Calculated properties

WGaSe4 (No. 12)
functional: GGA-PBEsol
mean atomic volume: 21.1 Å3/atom

InGa3AsSb3 (No. 38)
functional: GGA-PBEsol
mean atomic volume: 28.5 Å3/atom

TiAu4Zn3 (No. 65)
functional: MACE-MPA-0 (machine-learned potential)
mean atomic volume: 16.5 Å3/atom

BaMgSeSO8 (R3)
functional: r²SCAN
mean atomic volume: 13.2 Å3/atom

AuCu2SiS4 (No. 121)
functional: GGA-PBEsol
mean atomic volume: 18.1 Å3/atom

RbPt2Se3 (No. 166)
functional: r²SCAN
mean atomic volume: 27.2 Å3/atom

CaBiSe2Br (No. 12)
functional: r²SCAN
mean atomic volume: 30.7 Å3/atom

Y3PdPtCd4 (Cm)
functional: PET-OMAD-S (machine-learned potential)
mean atomic volume: 22.1 Å3/atom

Fe4NiPt5Cu2 (I4/mmm)
functional: GGA-PBEsol
mean atomic volume: 13.0 Å3/atom

BaAuZn2Si (No. 107)
functional: GGA-PBEsol
mean atomic volume: 20.7 Å3/atom

Cr2NiB2 (Immm)
functional: GGA-PBEsol
mean atomic volume: 8.6 Å3/atom

SrPtO3 (No. 148)
functional: GGA-PBEsol
mean atomic volume: 13.9 Å3/atom

Y2Ni2Se (No. 166)
functional: PET-OMat-S (machine-learned potential)
mean atomic volume: 20.5 Å3/atom

WRh3 (No. 194)
functional: r²SCAN
mean atomic volume: 14.0 Å3/atom
lab value: volume 14.00 Å³/atom (diffraction)

MnFeNiGa (F-43m)
functional: GGA-PBEsol
mean atomic volume: 11.4 Å3/atom

LiTiAlGa (No. 25)
functional: GGA-PBEsol
mean atomic volume: 14.9 Å3/atom